First-principles data

orthorhombic MgZn₄O₅ (010) (space group Immm, #71), 6.4 Å thick layer | DFT (LDA) (remark: doubtful: the cell isn't fully relaxed) | ionization potential: 5.2 eV
rhombohedral TiNiO₃ (space group R3c, #161) | MGGAC (remark: not the ground state) | largest spin moment on one atom: 1.692 μB [experimental value: TiNiO3 (trigonal, R-3): ordered moment 2.2 μB (for Ni, 4.2 K)]
2H delafossite CuAlO₂ | DFT-HSE06 | lattice constant a: 2.855 Å | lattice constant c: 11.29 Å | density: 5.108 g/cm³ | mean distance to the nearest neighbour: 1.873 Å | shortest distance between two atoms: 1.861 Å [experimental value: a = 2.858, c = 11.293 Å (diffraction); CuAlO2 (rhombohedral, R-3m): density 5.104 g/cm³ (X-ray)]
orthorhombic LaPtGe₂ (space group Cmcm, #63) | DFT-HSE06 | computed band gap: 0.0 eV
orthorhombic LaPSe (010) (space group Pnma, #62), 11.6 Å thick layer | HISS+SOC | electron affinity: 4.4 eV
triclinic MgBi₄O₈ (space group P1, #1), Sn_Bi (site 3 of 4), 1-in-8 replacement | DFT (LDA) (remark: doubtful: it includes the strain energy of another functional's geometry) | substitution energy: -2.2 eV
Ir₃Sn₄, slab model of the (10-11) surface, ~7 Å thick, outermost Sn replaced by Pb | DFT-PBEsol | work function: 4.0 eV
monoclinic LiBaGaP₂ (100) (space group C2/m, #12), 5.4 Å thick layer | DFT-HSE06 | ionization potential: 4.0 eV
orthorhombic BaNCOI (001) (space group Pnma, #62), 11.8 Å thick layer | DFT-HSE06 | mean distance to the nearest neighbour: 1.954 Å | distance between the film's outermost nuclei: 9.951 Å | shortest distance between two atoms: 1.182 Å
trigonal HfCo₃Al₂ (space group P-3m1, #164), neutral V_Co (next to 4 Al and 4 Hf), 36-atom simulation cell | DFT-HSE06 | density of states within about 0.4 eV of the Fermi level: 0.415 states/eV per atom | spin polarisation near the Fermi level: -15.28 % | net spin moment of the cell: 12.38 μB | largest spin moment on one atom: 1.335 μB
Y2SnN (space group P63/mmc) | vdW-DF3-opt2 | density of states within about 0.2 eV of the Fermi level: 0.305 states/eV per atom
tetragonal Pb₇S₅Se₂ (space group I4/mmm, #139), neutral S_Se, 28-atom host supercell, chemical potentials taken from the elemental phases | MS-PBEl (remark: doubtful: it includes the strain energy of another functional's geometry) | formation energy: 0.1 eV
orthorhombic PdGe | DFT-PBEsol | volume: 16 Å³ per atom [experimental value: volume 15.75 Å³/atom (diffraction)]
tetragonal Ti₂Ir₂Co₂ZnAl (space group P-4m2, #115) | BEEF-vdW | density of states within about 0.4 eV of the Fermi level: 0.412 states/eV per atom | spin polarisation near the Fermi level: 53.70 % | largest spin moment on one atom: 0.651 μB
rhombohedral In₂Ga₄AlAs₇ (space group R3m, #160), neutral Al_Ga (site 1 of 4), 56-atom simulation cell | HSEsol | computed widest gap near the Fermi level: 0.647 eV | computed gap between filled and empty levels: 0.647 eV
Au5Sn (space group R32), Zr substituting for Sn, 1 in 4 | r2SCAN+SOC | substitution energy: -2.0 eV